Computed values

MEAM (force field) gives Mn2Fe5Co [P3m1] a mean atomic volume of 11.8 Å³/atom.

N12 predicts that LiMgSc8Au2Zn4 [P2/m] has a D(E) averaged from about 0.4 eV below to about 0.4 eV above E_F of 0.990 states/eV per atom.

PET-OMat-S (machine-learned potential) gives ZrFeCoGa [F-43m] a mean atomic volume of 13.8 Å³/atom.

GGA-PBEsol gives Ni3Ag [Pmm2, orthorhombic] a mean atomic volume of 12.0 Å³/atom.

HSE predicts that BaZrN2 [R-3m] has a B_0 of 152 GPa.

In experiments on YAsO4 (I41/amd), the volume is 12.40 Å³/atom (diffraction). GGA-PBEsol gives YAsO4 [P21/c] a mean atomic volume of 11.0 Å³/atom.

HSE03 predicts that LaYFe2CSi2 [Cm, monoclinic] has a theoretical bandgap of 0.00 eV.

HSE gives Ag2CdSnS2Se2 [Fmm2, orthorhombic] a theoretical bandgap of 0.93 eV.